Rb2LaPd5As2 (Cmcm); r2SCAN; average volume per atom 23 A^3/atom
ScTi2N2 (Immm); r2SCAN; crystal density 4.54 g/cm3; energy relative to competing phases 49 meV/atom; cohesive energy of the solid 6.29 eV per atom; total density of states (TDOS) at EF 0.51 per eV per atom
ordered SiSe1.5S0.5 (I212121); r²SCAN+rVV10; average volume per atom 24 A^3/atom
germanium disulphide (Fdd2), Ga atom occupying a Ge lattice site; the study of a defect (r²SCAN, against HSE06's band edges, with one trapped carrier's self-interaction removed); formation energy of the dopant with the Fermi level at midgap 0.32 eV
YTiSi (P4/nmm); r2SCAN; bulk modulus B 93 GPa
low-temperature phase manganese bismuthide (P63/mmc); r²SCAN+rVV10; maximum local magnetic moment 4.08 μB; μ_0M_s 0.96 T; absolute spin polarisation at the Fermi level 14 %; lowest energy among non-FM spin configurations, referenced to FM 100 meV per magnetic atom; vs experiment: ordered moment 4.18 μB (for Mn, 10 K, neutron powder diffraction), saturation magnetisation 0.848 T (0 K)
ordered Ba0.5Ca0.5O (R-3m); r2SCAN; magnetization M 0.0 μ_B/atom
TlSn2F5 (P3); r2SCAN; average volume per atom 20 A^3/atom
MoSi7Se8S7Cl (P1); r²SCAN+rVV10; heat of formation -0.6 eV per atom
ordered ZrGe0.75Si0.25 (Pmm2); r2SCAN; bulk modulus B 137 GPa
Cu5PdGe5O14(CO4) (P1); r²SCAN+U; magnetization M 0.0 μ_B/atom
Rh3PdBe3 (I4mm), (001) slab; RPBE; energy of nitrogen adsorption with the revised Perdew–Burke–Ernzerhof (RPBE) functional -0.58 eV; energy of oxygen adsorption with the revised Perdew–Burke–Ernzerhof (RPBE) functional 0.51 eV; ΔE_N* − ΔE_O* (RPBE) -1.09 eV
Cs2AgAsTe4 (Fddd), (012) slab; r²SCAN+rVV10 (remark: perhaps lowered by a distortion); surface energy σ 0.2 J m⁻²
Ni20Zn3B6 (Fm-3m), (110) surface, no spin; r2SCAN; surface energy σ 2.4 J m⁻²
Ta6Ni16Ge7 (Fm-3m); r2SCAN; heat of formation -0.4 eV per atom
Ta12Nb12In7C12 (P-6m2); r2SCAN; magnetization M 0.0 μ_B/atom